Computed values

Crystal  Symmetry  System  Theory  Remark  Result  experimental value
monoclinic Pb2SSe  No. 8  -  HSE06  -  calculated maximum bandgap in the neighbourhood of the Fermi energy 0.854 eV; calculated energy of the lowest unoccupied state relative to the highest occupied state 0.854 eV  PbS0.5Se0.5 (alloy, Fm-3m): band gap 0.33 eV (300 K)
monoclinic Pb5SnTe6  No. 10  neutral vacancy on the Pb sublattice (VPb) (site 2 of 3), 24-atom host supercell, chemical potentials taken from the elemental phases  SCAN  doubtful: it includes the strain energy of another functional's geometry  defect formation energy 1.9 eV  -
chalcopyrite MgSnSb2(110) surface  -  slab thickness = 4.6 Å  PBEsol  -  electron affinity χ 4.3 eV  -
Cu2ZnSnS4  I-42m  Pd substituting for Zn, 1 in 4  r2SCAN  -  a 5.419 Å; c-axis lattice parameter 10.82 Å; average distance from the dopant site to its 4 nearest neighbors 2.377 Å; relative variation of the volume per atom 0.225 %  -
trigonal Li2RhO2F  No. 164  neutral vacancy on the F sublattice (VF), calculated in a cell of 54 atoms  r2SCAN  -  calculated maximum bandgap in the neighbourhood of the Fermi energy 1.798 eV; calculated energy of the lowest unoccupied state relative to the highest occupied state 0.000 eV  -
hexagonal BaCu2Al3  No. 191  neutral Cu-on-Al antisite (CuAl), 36-atom host supercell, chemical potentials taken from the elemental phases  PET-OMat-S (machine-learned potential)  -  defect formation energy 0.5 eV  -
tetragonal TiIr4Zn2Ga  No. 123  Zr replacing Ti (ZrTi), 1/4 substitution  r2SCAN  -  substitution energy 0.3 eV  -
monoclinic Co2PdAu5Ni6  No. 5  -  HSE06  -  net magnetization 0.7 μ_B/atom  -
hexagonal TiRhAs(10-10) surface  No. 189  slab thickness = 22.3 Å  HSE06  doubtful: it includes the strain energy of another functional's geometry  surface energy γ 2.1 J/m2  -
monoclinic Au5Zn2Al2(001) surface  No. 12  slab thickness = 10.4 Å  PBEsol  -  vacuum work function 4.6 eV  -
PbSnSe2  R3m  sheet, 3 layers  HSE06  -  calculated VBM–CBM gap 0.0 eV  -
orthorhombic Be4Zn3CdS2Te6  No. 42  -  PBE0  doubtful: it includes the strain energy of another functional's geometry  mixing energy relative to Be2Cd2STe3 and Be2Zn2STe3 in the Pmm2 structure 5.072 meV/atom  -